AgLi3 (Fm-3m): theory against experiment

Lattice constant a: calculated: DFT-PBEsol 6.371 Å; DFT-PBE 6.446 Å; DFT (LDA) 6.233 Å | measured: 6.515 Å (X-ray powder diffraction)